formula	space group	theory	volume [Å³ per atom]	experiment
Mg2CdHgTe2Se2	P1	WC	30.8	-
RbLiO	Pnma	r²SCAN	16.9	volume = 17.11 Å³/atom (diffraction)
WNiGe	Pnma	r²SCAN	13.4	-
TiRh2Al3	P4/mmm	r2SCAN+SOC	14.2	-
CaSnN2	R-3m	vdW-DF	14.1	-
CuAg5ZnO8	Immm	MACE-MPA-0 (machine-learned potential)	15.5	-
AuTlBr4	C2/m	r2SCAN+rVV10	32.4	-
ZrNbFe2P2	Pmn21	LDA	12.8	-
HfPtS4	C2/m	LDA	19.6	-
Sr4Mg4GaSiSn2	Pm	HSE06	28.7	-
La3Cu4Al3In	R3m	PBEsol	20.5	-
Ti3AgS6	R-3	r2SCAN+D3(BJ)-ATM	19.1	-
Y6Al2C	Fm-3m	PBEsol	24.5	-
Ag8As	I4/mmm	MACE-MPA-0 (machine-learned potential)	18.1	-
Cs3KAg4F12	P422	PBEsol	16.9	-
Au2Ag4InSn3	Amm2	PET-OMat-S (machine-learned potential)	21.5	-